Q: What does r2SCAN meta-GGA give for Cu3Au-type PdAu3?
A: The heat of formation is -0.09 eV per atom.
Experimentally, PdAu3 (alloy, Fm-3m) has a formation enthalpy of -32 kJ/mol (298 K, direct reaction calorimetry).